Crystal  Symmetry  Case  Theory  Remark  Result  measured
ScBi2AlO6  R3  -  PBEsol  -  heat of formation -2.33 eV per atom  -
monoclinic CoPt₃Si₄ (cobalt platinum silicide)  Pm, #6  -  PBE  without LO-TO splitting  maximum zone-center phonon frequency (no LO-TO splitting) 443 cm^-1  -
tetragonal TiTaNbCo₉ intermetallic  P4mm, #99  +1.6% isotropic strain within the (100) plane  MACE-MPA-0 (machine-learned potential)  -  mean atomic volume 12.2 A^3/atom  -
monoclinic HfTiO₄ (hafnium titanium oxide)  P2₁/m, #11  -  PBEsol  -  calculated electronic band gap 3.54 eV  HfTiO4 (orthorhombic, Pbcn): optical gap = 3.42 eV (film, annealed, indirect allowed transition, XPS Hf:Ti 0.38:0.62, optical absorption)
tetragonal Li₄BN₂Cl  P4/mmm, #123  -  PBEsol  -  wavenumber of the lowest-lying optical phonon at the Brillouin zone centre (negative if imaginary) 163.0 cm^-1  -
rhombohedral SrBi₂SnO₆ (strontium bismuth tin oxide)  R32, #155  -  MACE-MPA-0 (machine-learned potential)  -  mean atomic volume 17.5 A^3/atom  -
TaW2Ge3Si3  Cm  -  PBEsol  -  heat of formation -0.28 eV per atom  -
hexagonal WAsI  P-6m2, #187  at 2 gigapascals  PBE+D3(BJ)  -  change in cell volume -2.308 %  -
hieratite (K₂SiF₆)  -  -  PBE  -  static dielectric constant κ 6.0  -
orthorhombic Lu₃La₃Ga₂O₁₀ (lutetium lanthanum gallium oxide)  Fmm2, #42  -  r2SCAN  -  harmonic mean of the directional hole effective masses 0.979 m_0  -
Pb2ZrTiO6  P4mm  +1.6% biaxial strain in the (001) plane  PBEsol  -  calculated electronic band gap 1.74 eV  -
orthorhombic Ge₂CO₆  C222, #21  -  HSE06@PBE  -  calculated Eg^dir 5.169 eV  -
orthorhombic Ta₆V₃Ni₃C₂ (tantalum vanadium nickel carbide)  Imm2, #44  -  PBE  -  heat of formation -0.40 eV per atom  -
monoclinic Ta₃W₃C₅ (tantalum tungsten carbide)  Cm, #8  -  PBEsol  -  calculated electronic band gap 0.00 eV  -
B3 TiN  -  -  PBEsol  -  calculated density 4.354 g cm⁻³; average nearest-neighbour interatomic distance 1.972 Å; unit-cell edge length a 4.553 Å; ⟨dNN⟩ (Ti site, 4-fold coordination) 1.972 Å  TiN (face-centred cubic, Fm-3m): density = 5.43 g/cm³
rhombohedral PdSO  R3m, #160  -  PBE+D3(BJ)  doubtful  mean electronic dielectric constant ε∞ 14.34  -
fcc Ru  -  -  PBE  -  bulk modulus B0 306 GPa  Ru (P63/mmc): bulk modulus = 321 GPa
monoclinic LiNaAs₂Se₄  Cm, #8  under uniaxial strain of +1% in the [010] direction  PBEsol  -  unit-cell edge length a 5.580 Å; unit cell dimension b 5.537 Å; lattice constant c 11.66 Å; calculated density 4.580 g cm⁻³; average nearest-neighbour interatomic distance 2.472 Å; min. As–1NN distance 2.330 Å  -
TiSeTe  -  sheet  PBE  -  electron affinity χ 5.32 eV  -
trigonal HfZrTiN₃ (hafnium zirconium titanium nitride)  P3m1, #156  -  r2SCAN  -  unit-cell edge length a 3.158 Å; lattice constant c 15.39 Å; calculated density 8.983 g cm⁻³; average nearest-neighbour interatomic distance 2.215 Å; min. N–1NN distance 2.157 Å; d_max from N to its first coordination shell 2.307 Å  -
orthorhombic HfVO₄ (hafnium vanadium oxide)  Pmc2₁, #26  -  r2SCAN  -  electronic density of states near the Fermi level (within about 0.4 eV) 0.125 states/eV per atom; spin polarisation near the Fermi level 99.18 %; largest atomic spin magnetic moment 0.783 Bohr magnetons  -
rhombohedral V₃MoO₆ (vanadium molybdenum oxide)  R3, #146  under uniaxial strain of +2.4% in the [0001] direction  PBE  doubtful  net magnetic moment μ 0.31 μB/atom  -
hexagonal SnO₂ (tin oxide)  P6₂22, #180  at 6 gigapascals  PBE  -  mean atomic volume 19.5 A^3/atom  SnO2 (P42/mnm) at ambient pressure: volume = 11.91 Å³/atom (diffraction)
Ga₄SeS₃  -  atomically thin sheet, uniaxially strained in-plane by +1.6%, normal to a shortest lattice vector  PET-OMat-S (machine-learned potential)  -  ΔE vs. the undeformed cell 1.527 meV per atom; σ2D (uniaxial, tensile positive) 1.040 N/m  -
Sn2ZnF6  Immm  -  PBE  -  average electron effective mass 0.57 m_0  -
cubic Ta₂WOs intermetallic  Fm-3m, #225  -  PBEsol  -  calculated electronic band gap 0.00 eV  -
tetragonal ZrWTe₈ (zirconium tungsten telluride)  P422, #89  using the TiWTe₈ cell parameters  PET-MAD-S 1.6 (machine-learned potential)  -  wavenumber of the lowest-lying optical phonon at the Brillouin zone centre (negative if imaginary) 63.17 cm^-1  -
rhombohedral Ti₂Nb₂VN₅ (titanium niobium vanadium nitride)  R3m, #160  +0.5% isotropic strain within the (0001) plane  LDA  -  electronic density of states near the Fermi level (within about 0.2 eV) 0.479 states/eV per atom; ΔE vs. the undeformed cell 0.765 meV per atom; mean in-plane normal stress in the tension-positive convention 2.633 GPa  -
K2Sr8Si3S5  Fmm2  at 1 GPa  PBE  doubtful: the average over energy may be far from the value at the Fermi level itself, and can even change the other way  electronic density of states near the Fermi level (within about 0.4 eV) 0.469 states/eV per atom  -
monoclinic HfZr₂GeSi₂N₈  Cm, #8  -  MACE-MPA-0 (machine-learned potential)  -  wavenumber of the lowest-lying optical phonon at the Brillouin zone centre (negative if imaginary) 62.24 cm^-1  -
orthorhombic PtGe₄ (platinum germanide)  Ccce, #68  -  r2SCAN  -  mean atomic volume 17.8 A^3/atom  -
Mn2BiAsO6  Cmc21  -  PBE+U  -  unit-cell edge length a 8.429 Å; unit cell dimension b 12.32 Å; lattice constant c 5.480 Å  -